First-principles data

Calculations on MgLa₂Al [Fm3̄m] with hybrid DFT (HSE06) yield an atomic volume of 29 Å^3/atom.
Calculations on KCaBr₃ [Cmcm] with hybrid DFT (HSE06) yield an atomic volume of 33 Å^3/atom.
With HSE06+D3, we obtain for MgTe [P4/nmm] an atomic volume of 31 Å^3/atom. Experiment gives MgTe (P63mc) a volume of 32.42 Å³/atom (diffraction).
With DFT (PBEsol), we obtain for wurtzite BN an atomic volume of 6 Å^3/atom. Experimentally, BN (F-43m) has a volume of 5.91 Å³/atom (diffraction).
Calculations on Sn₂GeSi [Pmm2] (under biaxial strain of -0.75% in the (001) plane) with DFT (LDA) yield an atomic volume of 26 Å^3/atom.
With PET-OMAD-S (machine-learned potential), we obtain for CaMg₇ [P6̄m2] an atomic volume of 24 Å^3/atom.
With HSE12s, we obtain for Y₂GaAl [P4/mmm] an atomic volume of 23 Å^3/atom.
With HSE12, we obtain for RbNa₂Sc₃Se₆ [Cm] an atomic volume of 25 Å^3/atom.
Calculations on CdCrF₆ [R3̄] with DFT (PBEsol) yield an atomic volume of 14 Å^3/atom. Experiment gives CdCrF6 (R-3) a volume of 13.42 Å³/atom (diffraction).
Calculations on Ag₂ZnSiSe₄ [Pc] with PET-OMAD-S (machine-learned potential) yield an atomic volume of 24 Å^3/atom.
With optPBE-vdW, we obtain for Ba₂Ga₃Si [P6/mmm] an atomic volume of 28 Å^3/atom.
With DFT (r2SCAN), we obtain for InAl₂N₃ [P3̄m1] (uniaxially strained by -0.8% along [112̄0]) an atomic volume of 10 Å^3/atom.
Calculations on Si₄Ge₃Sn [Cm] (under biaxial strain of -3% in the (001) plane) with PET-OMAD-S (machine-learned potential) yield an atomic volume of 22 Å^3/atom.
With BEEF-vdW, we obtain for Lu₃Ni₂Au [P4/mmm] an atomic volume of 20 Å^3/atom.
Calculations on W₂GaP [P4mm] with SOGGA11 yield an atomic volume of 15 Å^3/atom.
With DFT (PBEsol), we obtain for InPbSb [P3m1] an atomic volume of 30 Å^3/atom.